ordered Al0.5Ga1.5O3 [R3], biaxially strained by +3% in the (0001) plane | DFT-PBEsol | reciprocal of the direction-averaged inverse hole effective mass: 1.618 m_e | strain energy: 23.80 meV per atom | average in-plane stress (σ_xx + σ_yy)/2 (tensile > 0): 13.30 GPa
MgAg5Al4 [P4/mmm] | HSE12s | calculated band gap: 0.00 eV
Co2NiAl5 [I4mm], -1.2% axial strain in the [100] direction | DFT-r2SCAN | electronic density of states near the Fermi level (within about 0.2 eV): 0.531 states/eV per atom | strain energy: 0.498 meV per atom | longitudinal stress in uniaxial tension (+) or compression (−): -0.927 GPa
AsS2 [C2] | HSE06+D3 | unit cell dimension a: 14.15 Å | lattice constant b: 4.239 Å | lattice constant c: 11.70 Å | crystal density: 3.097 g/cm³ | mean nearest-neighbour (NN) spacing: 2.172 Å | cell angle beta (conventional cell): 121.8 deg
TaRu4Al3 [P4/mmm] | HISS | volume: 13.6 Å3/atom
Au2GeO3 [Imm2] | SOGGA (remark: doubtful: it includes the strain energy of another functional's geometry) | heat of formation: -0.49 eV per atom
C7H7ClO4 [P-1], at 2 GPa | PET-MAD-S 1.6+D3(BJ) (machine-learned potential) | minimum optical phonon frequency ω_min at the Γ point (imaginary modes negative): 54.44 1/cm
TiPdSi [Pnma] | DFT-r2SCAN | Voigt–Reuss–Hill shear modulus: 94.00 GPa | polycrystalline Young's modulus (Hill): 239.8 GPa | Voigt-Reuss-Hill Poisson ratio ν_VRH: 0.276 | v_L (polycrystal): 6.648 km/s | v_t (polycrystal): 3.699 km/s | elastic Debye temperature θ_D: 500.7 K
MnOs6Al5 [Cmmm] | AM05 | electronic density of states near the Fermi level (within about 0.4 eV): 0.599 states/eV per atom | spin polarisation of the electronic states near the Fermi level: 6.86 % | largest atomic spin magnetic moment: 2.343 μB
AlGaSb2O8 [Cm] | TASK | calculated band gap: 3.32 eV
ScGe3O6H3 [R3m], at 1.5 GPa | DFT-r2SCAN | electron effective mass: 0.80 m_e
LaTaN2O [Fmmm], biaxially strained by -0.75% in the (001) plane | DFT-HSE06 | calculated min. direct gap: 1.676 eV | strain energy: 2.197 meV per atom | average in-plane stress (σ_xx + σ_yy)/2 (tensile > 0): -3.424 GPa; vs expt.: unstrained LaTaN2O (alloy, Imma): band gap = 2.0 eV (optical measurement)